Calculated properties

Within the Bethe-Salpeter equation (on r2SCAN's bands, from HSE06's gap), PbSn2BrF5 (space group Cm) (gap: HSE06) is found to have a photon energy of the first bright exciton (counted from HSE06's gap) of 3.57 eV.

KGeP (space group P-43m) was studied in DFT-r2SCAN, where its density equals 2.96 g/cm³, its energy above competing phases equals 157 meV/atom and its cohesive energy equals 2.96 eV/atom.

Within r2SCAN+rVV10, BaCuVSe4 (space group Ama2) is found to have a formation energy of -1.10 eV per atom.

Within DFT-r2SCAN, YZr2Nb2Fe8 (space group P6/mmm) is found to have a volume of 15.4 Å³ per atom.

Within DFT-r2SCAN, Mn2Rh5AlB2 (space group P4/mbm) is found to have a largest atomic moment of 4.07 μB, a magnetisation of 0.00 T, a size of the spin polarisation at Fermi level of 0.0 % and a lead of parallel spins over the best other order of -80.6 meV per magnetic atom.

Within optB86b-vdW, Ho(OH)2Cl (space group P21/m) is found to have a volume of 11.6 Å³ per atom. As measured, it has a volume of 11.86 Å³/atom (140 K, diffraction).

K2UTcO6 (space group P-6m2) was studied in DFT-r2SCAN, where its net magnetic moment equals 0.00 μB per atom.

Within r2SCAN+D4, Sc2SbS3I3 (space group P21/m) is found to have a net magnetic moment of 0.00 μB per atom.

Li3Ni2Mn3O8 (space group C2/m) was studied in r2SCAN+rVV10, where its volume equals 8.7 Å³ per atom.

RbAuS3 (space group C2/m) was studied in DFT-HSE06, where its calculated least direct gap equals 2.40 eV.

V3RhB4 (space group Pmmm) was studied in DFT-PBE, where its volume equals 9.3 Å³ per atom.

BaHfSe3 (space group Pnma) was studied in r2SCAN+D3, where its formation energy equals -1.95 eV per atom.